First-principles data

crystal & symmetry & functional & zero-point volume expansion [% of volume] & volume V at T = 300 K [Å³/atom] & density at 300 K [g cm⁻³] & B_static [GPa] & incompressibility at 0 K [GPa] & incompressibility at 300 K [GPa] & expt. \\
\hline
L12 NbRu3 & Pm-3m & DFT-r2SCAN & 0.29 & 14.63 & 11.24 & 286 & 283 & 277 & - \\
Sc6Al2O & Fm-3m & DFT-r2SCAN & 0.59 & 19.37 & 3.24 & 84 & 82 & 81 & - \\
full-Heusler Co2FeGa & - & DFT-r2SCAN & 0.53 & 11.53 & 8.77 & 197 & 192 & 187 & volume = 11.80 Å³/atom (diffraction) \\
B20 MnSi & P213 & DFT-r2SCAN & 0.65 & 11.96 & 5.76 & 178 & 173 & 169 & volume = 11.82 Å³/atom (diffraction), density = 5.826 g/cm³ (X-ray), bulk modulus = 164 GPa \\
bcc Nb & - & DFT-r2SCAN & 0.26 & 18.15 & 8.50 & 174 & 172 & 170 & volume = 18.07 Å³/atom (diffraction), density = 8.57 g/cm³ (at STP), bulk modulus = 170.3 GPa (bcc, polycrystal, 298 K) \\
tetragonal Mo5Si3 & I4/mcm & DFT-r2SCAN & 0.38 & 14.32 & 8.17 & 254 & 251 & 247 & volume = 14.17 Å³/atom (diffraction), density = 8.2 g/cm³ (D8m), bulk modulus = 242 GPa (single crystal, average of single-crystal elastic constants) \\
Fe3Al2Si4 & Cmcm & DFT-r2SCAN & 0.64 & 12.31 & 5.00 & 189 & 184 & 181 & volume = 12.81 Å³/atom (293 K, diffraction) \\
PuB6 & Pm-3m & DFT-r2SCAN & 1.03 & 10.07 & 7.28 & 170 & 165 & 164 & volume = 10.14 Å³/atom (diffraction), density = 7.25 g/cm³ (approximate) \\
Mg3Ti2Al18 & Fd-3m & DFT-r2SCAN & 0.78 & 17.39 & 2.72 & 87 & 84 & 82 & - \\
C15 LaIr2 & - & DFT-r2SCAN & 0.20 & 19.19 & 15.09 & 186 & 184 & 180 & volume = 18.92 Å³/atom (diffraction) \\
Ti3Al & P6_3/mmc & DFT-r2SCAN & 0.46 & 16.71 & 4.24 & 121 & 119 & 117 & volume = 16.72 Å³/atom (300 K, diffraction), density = 4.2 g/cm³, bulk modulus = 113 GPa \\
Zr3O & R-3c & DFT-r2SCAN & 0.42 & 18.13 & 6.63 & 139 & 137 & 136 & volume = 17.83 Å³/atom (diffraction) \\
Mn3Al9Si & P63/mmc & DFT-r2SCAN & 0.75 & 14.47 & 3.85 & 118 & 114 & 112 & - \\
Y3Pd2Si3 & Cmcm & DFT-r2SCAN & 0.46 & 19.89 & 5.89 & 102 & 100 & 96 & - \\
TaW & Fd-3m & DFT-r2SCAN & 0.18 & 16.85 & 17.97 & 258 & 256 & 253 & - \\